Task: estimate the PET-MAD-S 1.6+D3(BJ) (machine-learned potential) result for InSe (space group C2/m, no. 12).
Answer: bulk elastic modulus 28 GPa
In experiments on it, the bulk modulus is 44 GPa (equation-of-state fit).

Q: What does DFT-PBEsol give for ordered Hf$_{0.25}$Ti$_{0.25}$Zr$_{1.5}$Pd (space group I4mm, no. 107)?
A: The bulk elastic modulus is 139 GPa.

Task: estimate the EAM (force field) result for TaNi$_2$Au (space group Fmmm, no. 69).
Answer: bulk elastic modulus 157 GPa

Task: estimate the DFT-PBEsol result for FeCoPtNi (space group I$\bar{4}$m2, no. 119).
Answer: bulk elastic modulus 234 GPa

Task: estimate the DFT-PBEsol result for Ca3YZr2N6 (space group C2/m).
Answer: bulk elastic modulus 156 GPa

Task: estimate the SevenNet-l3i5 (machine-learned potential) result for CsRbPdH$_4$ (space group I$\bar{4}$m2, no. 119).
Answer: bulk elastic modulus 11 GPa

Task: estimate the DFT-PBEsol result for Cu3Ag3Sn2Sb2 (space group Pm).
Answer: bulk elastic modulus 88 GPa

Q: What does DFT-PBEsol give for CoPt$_2$Pd (space group R$\bar{3}$m, no. 166)?
A: The bulk elastic modulus is 248 GPa.

Q: What does SevenNet-0+D3(BJ) (machine-learned potential) give for ordered InGa$_{0.5}$Al$_{0.5}$Se$_3$ (space group C2/c, no. 15)?
A: The bulk elastic modulus is 37 GPa.

Q: What does DFT (r2SCAN) give for Zr$_3$TiFe$_2$As$_3$ (space group Amm2, no. 38)?
A: The bulk elastic modulus is 141 GPa.

Q: What does MACE-MPA-0+D3(BJ) (machine-learned potential) give for GaAlSe$_3$ (space group C2/m, no. 12)?
A: The bulk elastic modulus is 28 GPa.

Q: What does DFT-PBEsol give for Co2Cu5 (space group I4/mmm)?
A: The bulk elastic modulus is 182 GPa.